BiFeO3 in P4mm, tetragonal, transition: Néel / r²SCAN+U fit to orders, Monte Carlo / Néel temperature from energy mapping 311 K [lab value: BiFeO3 (rhombohedrally distorted perovskite, R3c): Néel temperature = 370 °C]
Co2PtS3 in P-4m2, tetragonal / r²SCAN+rVV10 fit to orders, Monte Carlo / Néel temperature from energy mapping 432 K
KLiMn2P2 in P4/nmm, tetragonal, transition: Néel / r²SCAN fit to orders, Monte Carlo / Néel temperature from energy mapping 567 K
Na3Fe4O7 in P1, triclinic, transition: Néel / r²SCAN+U fit to orders, Monte Carlo / Néel temperature from energy mapping 564 K
CrVAs2O6 in P-31c, trigonal, transition: Néel / r²SCAN+rVV10 fit to orders, Monte Carlo / Néel temperature from energy mapping 214 K
NaNiF4 in Cmc21, orthorhombic, transition: Néel / r²SCAN+U fit to orders, Monte Carlo / Néel temperature from energy mapping 93 K
hematite (Fe2O3), transition: Néel / r²SCAN+U fit to orders, Monte Carlo / Néel temperature from energy mapping 784 K [lab value: Néel temperature = 950 K (hematite (α))]
cubic CsFeO2 / r²SCAN+U fit to orders, Monte Carlo / Néel temperature from energy mapping 944 K
FeNbO4 in P21212, orthorhombic, transition: Néel / r²SCAN+rVV10 fit to orders, Monte Carlo / Néel temperature from energy mapping 413 K [lab value: FeNbO4 (phase not stated): Néel temperature = 36.81 K (ceramic)]
BaFe2O4 in Ima2, orthorhombic, transition: Néel / r²SCAN+U fit to orders, Monte Carlo / Néel temperature from energy mapping 729 K [lab value: BaFe2O4 (Cmc21): Néel temperature = 900 K]
KNiFeF6 in Pmmm / r²SCAN+U fit to orders, Monte Carlo / Néel temperature from energy mapping 283 K
TlCoCl3 in Pnma, orthorhombic, transition: Néel / r²SCAN+U fit to orders, Monte Carlo / Néel temperature from energy mapping 190 K [lab value: TlCoCl3 (Pbca): Néel temperature = 29.5 K (from magnetisation measurements)]
Mn3Se2S in Cmcm, orthorhombic, transition: Néel / r²SCAN fit to orders, Monte Carlo / Néel temperature from energy mapping 526 K
Ni2(AsO4)F in I41/amd, tetragonal, transition: Néel / r²SCAN+U fit to orders, Monte Carlo / Néel temperature from energy mapping 19 K
rutile-type CoF2 / r²SCAN+rVV10 fit to orders, Monte Carlo / Néel temperature from energy mapping 32 K [lab value: Néel temperature = 37.7 K (specific heat anomaly)]
9R-CsNiF3 / r²SCAN+U fit to orders, Monte Carlo / Néel temperature from energy mapping 51 K [lab value: CsNiF3 (hexagonal, P63/mmc): Néel temperature = 2.7 K]